rhombohedral SnSi₆Ge₇ (R3m) by PET-MAD-S 1.6 (machine-learned potential) → bulk modulus 73 GPa
tetragonal cadmium diarsenide (I4₁22), ε_biax = +3% in the (001) plane, all other strains zero by PW91 → E_strained − E_unstrained 10.36 meV atom⁻¹, mean in-plane stress σ∥ (positive = tensile) 1.869 GPa
spinel germanium nitride by GGA-PBEsol → lowest optical-branch frequency at the BZ center (negative for an imaginary mode) 149.0 cm⁻¹, average ε∞ 6.934, orientationally averaged refractive index in the long-wavelength limit 2.633, birefringence (ne − no) 0.000 [experiment: refractive index 2.4 (Brillouin scattering combined with laser ultrasonics)]
wurtzite cadmium sulfide, [112̄0], [0001] shear strain component = +2.25% by GGA-PBE (remark: without LO-TO splitting) → top zone-centre optical mode 281 cm⁻¹ [experiment: CdS (F-43m): highest zone-centre phonon 246 cm⁻¹ (film, 4.1 nm, 100 K, in situ resonant Raman)]
Ta3Mn3Sb2 (Pmm2), +2.4% biaxial strain in the (010) plane by GGA-PBE → maximum distance from Sb to its first-shell neighbors 3.018 Å, ε⊥ (normal to the (010) plane) -1.358 %
hexagonal ZrCs₂PCl (P6̄m2) by PET-OMat-S (machine-learned potential) → enthalpy of formation -0.87 eV/atom
monoclinic SnGe₂ (C2/m) by GGA-PBEsol → DOS near EF (about ±0.2 eV) 0.049 states/eV per atom
tetragonal ordered W₀.₅Mo₀.₅S₃ (P4mm) by vdW-DF-cx (remark: doubtful: it relaxed to a cell whose proportions differ from the given one's by over 8%) → cell volume per atom 28.5 Å³ per atom
tetragonal Ni₃PtCo₃Fe (P4mm) by EAM (force field) → elastic modulus C44 107.6 GPa
GeSiO4 (F-43m) by RPBE → lowest optical-branch frequency at the BZ center (negative for an imaginary mode) -148.5 cm⁻¹
rhombohedral HfMg₂SiO₆ (R3) by r²SCAN+D3(BJ) → elastic modulus C33 247.5 GPa, elastic modulus C44 94.23 GPa, ν (Hill average) 0.251, vL (polycrystal) 7.255 km/s, polycrystalline shear wave velocity 4.185 km/s, Debye temperature derived from elastic moduli 645.9 K
V2InC (P63/mmc), +3% biaxial strain in the (0001) plane by WC → DOS near EF (about ±0.2 eV) 0.809 states/eV per atom
PbSi4C4Sn (P3m1), +0.8% biaxial strain in the (0001) plane by LDA → DOS near EF (about ±0.2 eV) 0.177 states/eV per atom, E_strained − E_unstrained 2.168 meV atom⁻¹, mean in-plane stress σ∥ (positive = tensile) 2.936 GPa
tetragonal AlGaIn₂Sb₄ (I4̄) by GGA-PBEsol → calculated density 5.366 g/cm³, mean nearest-neighbor separation 2.694 Å, unit-cell parameter a 6.322 Å, cell parameter along the c axis 12.60 Å, average distance from the Sb site to its 4 nearest neighbors 2.736 Å
tetragonal SnPbCs₂Cl₆ (P4/m), -3% uniaxial deformation along [110] by GGA-PBE → me* 0.27 m_0
trigonal GeSc₄Te₇ (P3̄m1), ε_biax = +1.6% in the (0001) plane, all other strains zero by vdW-DF-cx → calculated band gap 0.52 eV
orthorhombic Ta₂MnRbO₇ (Pmc2₁) by PBE+U → net spin moment 0.36 μ_B/atom
tetragonal lead titanate by GGA-PBE → static dielectric constant κ 32.9 [experiment: static permittivity 200 (perovskite, approximate value)]
monoclinic TiNa₂O₃ (C2/c), +0.5% uniaxial deformation along [001] by GGA-PBEsol → cell volume per atom 10.9 Å³ per atom
MgTa2O6 (P42/mnm) by SevenNet-l3i5 (machine-learned potential) → cell volume per atom 11.8 Å³ per atom [experiment: volume 11.38 Å³/atom (diffraction)]
zinc-blende ZnS (F4̄3m), external pressure of 6 GPa by HSE06@PBE → calculated band gap 3.52 eV [experiment: ZnS (sphalerite, F-43m) at ambient pressure: band gap 3.7 eV (0 K)]
Re3Si (Pm-3n) by BLYP → cell volume per atom 15.1 Å³ per atom
trigonal ZnHgSTe (P3m1), external pressure of 1.5 GPa by GGA-PBEsol → unit-cell parameter a 4.114 Å, cell parameter along the c axis 7.025 Å, calculated density 6.865 g/cm³, mean nearest-neighbor separation 2.494 Å, shortest Te–neighbor distance in the first coordination shell 2.609 Å, maximum distance from Te to its first-shell neighbors 2.739 Å
NbW3SSe7 (P3m1), +1% uniaxial strain along [1-100] by PBE+D3(BJ) → cell volume per atom 19.9 Å³ per atom